First-principles data

NiRb2O3 [Cmcm] | r2SCAN | E_f: -1.21 eV per atom
Zn2BaSb2 [P-3m1], spin-paired calculation | r2SCAN | E_f: -0.63 eV per atom
CuBa2KO4 [I4/mmm] | r2SCAN | E_f: -1.99 eV per atom
Mg3NiAs2 [R3m], no spin | r2SCAN | E_f: -0.45 eV per atom
Ti2HgOTe2 [P4/mmm] | r2SCAN | E_f: -1.37 eV per atom
Pt2Co2Mn [C2/m] | r2SCAN | E_f: -0.23 eV per atom
Bi2Ti4O11 [C2/m] | r2SCAN | E_f: -2.75 eV per atom
Fe3Li2SbO8 [P63mc] | r²SCAN+U | E_f: -1.85 eV per atom
V4Cu2O11 [C2/m] | r2SCAN | E_f: -2.13 eV per atom
Mn3Mg2Li6O8 [C2] | r2SCAN | E_f: -2.10 eV per atom
RbFeGaAs2 [I-4m2] | r2SCAN | E_f: -0.36 eV per atom
AlNaSe2 [I4/mcm] | PBE | E_f: -1.02 eV per atom
PNH3Cl3 [P21/m] | r²SCAN+rVV10 | E_f: -0.66 eV per atom
GdPdTe [F-43m] | PBE | E_f: -0.97 eV per atom
P2HI5O2 [P1] | r²SCAN+D4 | E_f: -0.53 eV per atom
BeLiBO3 [Cc] | r2SCAN | E_f: -2.66 eV per atom
Ni3Bi2S2 [R-3m] | r²SCAN+rVV10 | E_f: -0.28 eV per atom
NiY2Si3 [P6/mmm] | r2SCAN | E_f: -0.90 eV per atom
Bi2Cd2Ba [I4/mmm] | r2SCAN | E_f: -0.53 eV per atom
Ba4Ti2O5Cl4 [P4/mmm] | r²SCAN+U | E_f: -3.02 eV per atom
YOs3P2 [P6/mmm] | r2SCAN | E_f: -0.48 eV per atom
Heusler GaNbRu2 [Fm-3m] | PBE | E_f: -0.49 eV per atom
Ti4La2O11 [Cmmm] | r²SCAN+U | E_f: -3.50 eV per atom
GaLiNa2As2 [Cmce] | r2SCAN | E_f: -0.69 eV per atom
TlAgCu2F6 [P4/nbm] | r2SCAN | E_f: -1.73 eV per atom
K2SnBr6 [P21] | PBEsol | E_f: -1.16 eV per atom; vs measured: K2SnBr6 (P21/c): formation enthalpy = -1214 kJ/mol (at 298 K, by solution calorimetry)
Co7Fe5Si8 [P2/m] | r2SCAN | E_f: -0.36 eV per atom
beryllium silicate (Be2SiO4) [I-42d] | r2SCAN | E_f: -2.94 eV per atom; vs measured: Be2SiO4 (trigonal, R-3): formation enthalpy = -2146 kJ/mol (298 K)
PtThAsN [P4/nmm] | r2SCAN | E_f: -1.14 eV per atom
pyrite-type magnesium ditelluride | HSEsol | E_f: -0.72 eV per atom
WTlCl6 [Cm] | r2SCAN | E_f: -1.12 eV per atom
SnSrAg2Se4 [I222] | HSE06 | E_f: -0.80 eV per atom